First-principles data

Ti3SiO (Cmcm) was studied in HSE06, where its calculated band gap equals 0.00 eV. Pb3SnSe2Te2 (R3m) was studied in HSE06, where its calculated band gap equals 0.75 eV. CoCu2Al2 (Imm2) was studied in r2SCAN, where its calculated band gap equals 0.00 eV. Within PBEsol, Ru6Al5Ge (Cmmm) is found to have a calculated band gap of 0.00 eV. wadsleyite (Mg2SiO4) (Imma) (+1.2% biaxial strain in the (001) plane) was studied in HSE06, where its calculated band gap equals 6.50 eV. In experiments on unstrained Mg2SiO4 (forsterite, Pnma), the band gap is 8.7 eV (300 K, normal-incidence specular reflectance). Ba2AlAgO4 (P4/mmm) was studied in HSEsol, where its calculated band gap equals 3.03 eV. B20 RhSn (at 4.5 GPa) was studied in HSE06, where its calculated band gap equals 0.00 eV. Within HLE17, Hg2Mg5S7 (I-4m2) is found to have a calculated band gap of 1.96 eV. Within r2SCAN, Ru2Co3Ga (Cmmm) is found to have a calculated band gap of 0.00 eV. Within M06-SX, K2BaIrO4 (I-4m2) (-2% biaxial strain in the (001) plane) is found to have a calculated band gap of 2.87 eV. Within HSE06, Pb3SnZnTe5 (R3m) (remark: doubtful: so small a gap may close between the k-points) is found to have a calculated band gap of 0.07 eV. TiCu2Al (P6_3/mmc) (+1.5% biaxial strain in the (0001) plane) was studied in HSEsol, where its calculated band gap equals 0.00 eV. Within PBEsol, HfNb2WC3 (R3m) (at 3 GPa) is found to have a calculated band gap of 0.00 eV. InAl5P2As4 (Cm) (on the lattice of InAl5P2Sb4) was studied in evGW@r²SCAN, where its calculated band gap equals 1.49 eV. NiFe2Se4 (C2/m) (-2.25% biaxial strain in the (001) plane) was studied in HSE06 (remark: doubtful), where its calculated band gap equals 0.00 eV. Pb2SiC (R3m) was studied in LDA, where its calculated band gap equals 0.00 eV. Within PBE0, Ag2ZnSnSTe3 (Cm) is found to have a calculated band gap of 1.06 eV. Within MN12-SX, C2HgN2 (I-42d) (at 4 GPa) is found to have a calculated band gap of 5.96 eV. Lu4SiSe3 (I4/mmm) was studied in HSE06, where its calculated band gap equals 0.00 eV. C22H15I2O6P (P1) was studied in PBEsol+D3(BJ), where its calculated band gap equals 2.55 eV. Within HSE06, Cu2AuIn4 (C2/m) is found to have a calculated band gap of 0.00 eV. Within HSE03, Na2SrSe2 (P-3m1) is found to have a calculated band gap of 3.18 eV. ordered Sn0.4Ge0.6Se (Immm) was studied in HSE06, where its calculated band gap equals 0.00 eV. When Sn0.4Ge0.6Se (Pnma) is measured, the band gap is 1.05 eV (nanostructure, diffuse reflectance). Within DD-RSH-CAM, LiSb3O4Br2 (Amm2) is found to have a calculated band gap of 2.96 eV. Co2In (P6_3/mmc) was studied in HSE06, where its calculated band gap equals 0.00 eV. Within DD-r²SCANH, InAl6BN8 (P3m1) is found to have a calculated band gap of 3.30 eV. Within SCAN, ordered NbW0.5Mo0.5Se4 (Pmm2) is found to have a calculated band gap of 0.00 eV. LaClAt2 (R3m) (+3% biaxial strain in the (0001) plane) was studied in N12-SX, where its calculated band gap equals 2.74 eV. Within HSE06, CsHBr2 (I4/mcm) (+2.25% shear strain between [110] and [001]) is found to have a calculated band gap of 5.66 eV. Within HSE06, Lu (P63/mmc) (+0.75% uniaxial strain along [11-20]) is found to have a calculated band gap of 0.00 eV. As measured, unstrained Lu (P63/mmc) has a band gap of 0 eV (a metal, no gap). Within DD-r²SCANH, AuC2N3 (Cmcm) is found to have a calculated band gap of 3.94 eV. Within HSE06, SrTa2O6 (P4/mmm) (+1% biaxial strain in the (001) plane) is found to have a calculated band gap of 3.53 eV. In the lab, unstrained SrTa2O6 (phase not stated) shows a band gap of 4.4 eV (powder).